Calculated properties

Task: estimate the GGA-PBE result for Al3 Cu1 Ni1 (space group P3m1).
Answer: calculated band gap 0.00 eV

Task: estimate the GGA-PBEsol result for Hf1 O5 W1 (space group Amm2).
Answer: volume 14.0 Å³/atom

Task: estimate the PBE+D3(BJ) result for tetradymite-type Sb$_{2}$SeTe$_{2}$ ((0001)-plane biaxial strain: -2%).
Answer: volume 29.1 Å³/atom
In experiments on unstrained Sb2SeTe2 (R-3m), the volume is 30.32 Å³/atom (302 K, diffraction).

Task: estimate the r²SCAN result for N4 Nb2 Ta1 Zr1 (space group P$\bar{6}$m2) (+3% axial strain in the [0001] direction).
Answer: mean transverse strain -0.539 %

Task: estimate the HSE06@PBE result for Al1 Ga2 Sb3 (space group I$\bar{4}$m2) (+1.5% shear deformation between [110] and [001]).
Answer: calculated band gap 0.67 eV

Task: estimate the PBE0@PBE result for Al5 As4 In1 P2 (space group Pmm2).
Answer: calculated smallest direct gap 2.656 eV

Task: estimate the r²SCAN result for β-Ge$_{3}$N$_{4}$.
Answer: volume 12.3 Å³/atom

Q: What does GGA-PBE give for pretulite (ScPO$_{4}$)?
A: The lattice constant a is 6.670 Å, the lattice constant c is 5.830 Å, the density is 3.584 g/cm³, the mean distance to the nearest neighbour is 1.658 Å, the shortest distance from Sc to its first shell of neighbours is 2.190 Å and the longest distance from Sc to its first shell of neighbours is 2.268 Å.
In the lab, it shows a = 6.589, c = 5.806 Å (pretulite) and a density of 3.7 g/cm³ (tetragonal).